r2SCAN gives ZrMoN (P4/nmm) a cell volume per atom of 13.5 Å^3/atom. r²SCAN+U gives Ag₂NiMnO₄ (P2/c) a volumetric mass density of 6.93 g/cm³ and a signed distance to the hull of all other phases (positive above) of -63 meV/atom. r²SCAN+rVV10 predicts that CsAg₃Se₂ (C2/m) has a magnetization M of 0.00 μB/atom. RPBE gives the (110) face of Ag₂HgGeSe₄ (I-4) (remark: relaxed again to a volume 10% larger than its try's) an energy of hydrogen adsorption with the revised Perdew–Burke–Ernzerhof (RPBE) functional of 0.51 eV. r²SCAN+rVV10 predicts that the (212) face of NbZnAl₂ (P4/mmm) has a surface energy γ of 1.81 J m⁻². r2SCAN gives scheelite-type KTcO₄ an enthalpy of formation of -1.86 eV atom⁻¹. In the lab, KTcO4 (I41/a) shows a formation enthalpy of -1022 kJ/mol (assessed cycle from measured solution and combustion enthalpies). r2SCAN gives the (001) face of TiCu₂ (Cmcm) a NH₃ adsorption energy ΔE_ads in the molecular state from r2SCAN of -1.33 eV. r2SCAN predicts that Ti₂NbC₃ (P-3m1) has a B_0 of 279 GPa.